Within PW91, an isolated sheet of GeSe (-2% in-plane biaxial strain) is found to have a frequency of the lowest Γ-point optical mode (negative values denote imaginary frequencies) of 72.57 cm^-1.
As measured, Mn2SbFeO6 (P21/c) has a = 5.234, b = 5.389 Å (X-ray and neutron diffraction, on the paper's own axes). Within PBE+U, double perovskite Mn2SbFeO6 is found to have a unit-cell parameter a of 5.309 Å, a cell parameter along the b axis of 5.453 Å, a c-axis length of 9.347 Å and a ∠(a, c) of the conventional cell of 124.1 °.